* In6NP4As (P3m1): LC-ωPBE theoretical E_g^dir 4.225 eV
* Rb5AuO2Te (P4/mmm): HSE06 theoretical E_g^dir 2.441 eV
* magnesium telluride (P42/mnm), external pressure of 1.5 GPa: SCAN+rVV10 theoretical E_g^dir 3.137 eV; vs experiment: MgTe (F-43m) at ambient pressure: band gap = 3.6 eV
* CsKNa2Te2 (cesium potassium sodium telluride) (P4mm), +2.4% (110) biaxial strain, out-of-plane dimension fixed: DD-RSH-CAM theoretical E_g^dir 3.406 eV
* gallium antimonide, under +0.75% shear between [110] and [001]: HSE06 theoretical E_g^dir 0.740 eV; vs experiment: unstrained GaSb (zincblende, F-43m): band gap = 0.7 eV (300 K)
* NaLiMgS2 (P3m1): HSE06 theoretical E_g^dir 3.992 eV
* Ag2CdZrS4 (silver cadmium zirconium sulfide) (I-42m), -1.5% isotropic strain within the (100) plane: LDA theoretical E_g^dir 1.343 eV
* HfZr2TiO8 (I-42m), +1% biaxial strain in the (001) plane: GW (G₀W₀@r²SCAN) theoretical E_g^dir 5.532 eV
* BaBi2Al2O7 (R32), -0.75% biaxial strain in the (0001) plane: DD-PBE0 theoretical E_g^dir 5.887 eV
* K2NaH2F (Cm), +1.2% biaxial strain in the (001) plane: mBEEF theoretical E_g^dir 4.135 eV
* NaLiZnO2 (P3m1): MS2 theoretical E_g^dir 1.879 eV
* Ba2YAsO6 (Fm-3m), cell parameters taken from Ba2ScAsO6: GW (G₀W₀@HSE06) theoretical E_g^dir 6.785 eV
* Na2YBiTe4 (P2/m): DSH theoretical E_g^dir 2.260 eV
* Mg2CuGaSe4 (magnesium copper gallium selenide) (I-42m): DSH theoretical E_g^dir 2.836 eV
* KRb2CuO2 (potassium rubidium copper oxide) (I4/mmm): DD-r²SCANH theoretical E_g^dir 4.096 eV
* intermetallic Li2SrCaBi2 (P-3m1), cell parameters taken from Li2SrCaSb2: HSE06 theoretical E_g^dir 1.373 eV
* Na2InBiCl6 (sodium indium bismuth chloride) (R3): DD-RSH-CAM theoretical E_g^dir 4.955 eV
* Sc2InAlN4 (scandium indium aluminum nitride) (Pm), +1.5% isotropic strain within the (010) plane: evGW@r²SCAN theoretical E_g^dir 3.152 eV
* stannite copper zinc germanium sulfide, under uniaxial strain of +2.4% in the [001] direction, other dimensions fixed: HISS theoretical E_g^dir 2.316 eV, energy relative to the unstrained structure 3.630 meV atom⁻¹, uniaxial tensile stress (negative in compression) 2.556 GPa; vs experiment: unstrained Cu2ZnGeS4 (stannite, I-42m): band gap = 2.25 eV (300 K, direct)
* Cd4Zn4S5Se3 (R3m): HISS theoretical E_g^dir 2.102 eV
* GeSi3C3Sn (Cm), +0.5% isotropic strain within the (010) plane: r²SCAN theoretical E_g^dir 0.396 eV
* BiPTe2S (P2/m): HSE03 theoretical E_g^dir 0.359 eV
* chalcopyrite zinc tin phosphide, -1.5% [110] uniaxial strain: HISS+SOC theoretical E_g^dir 2.012 eV; vs experiment: unstrained ZnSnP2 (chalcopyrite, I-42d): band gap = 1.66 eV (at Γ)
* Tl2Ga2Se3Te (R3m), +2.4% isotropic strain within the (0001) plane: PBE0+SOC theoretical E_g^dir 0.712 eV
* Rb2AuAs (rubidium gold arsenide) (Cmcm), cell parameters taken from Cs2AuAs: HSE06 theoretical E_g^dir 1.233 eV
* ordered Mg0.25Zn0.75Se (R3m): HSE06 theoretical E_g^dir 2.500 eV
* Li3YSc2S3Te3 (P31m): HISS theoretical E_g^dir 2.965 eV
* gallium(III) telluride (I41md): rev-vdW-DF2 theoretical E_g^dir 1.142 eV
* GeSi7 (Cm), -2.4% biaxial strain in the (001) plane, other dimensions held: evGW0@r²SCAN theoretical E_g^dir 1.496 eV
* Li2HgSiSe2Te2 (Fmm2), under +1.2% shear between [010] and [100]: HSE06 theoretical E_g^dir 1.359 eV, energy relative to the unstrained structure 0.116 meV atom⁻¹, shear stress σ_s 0.115 GPa
* SnSe (P3m1), +2.4% biaxial strain in the (0001) plane: r²SCAN+rVV10 (remark: doubtful: the gap is so narrow that the bands may be crossed or inverted) theoretical E_g^dir 0.995 eV; vs experiment: unstrained SnSe (Pnma): smallest direct gap = 1.3 eV (bulk)
* Rb2YGaBr6 (rubidium yttrium gallium bromide) (R-3): HSE06 theoretical E_g^dir 4.309 eV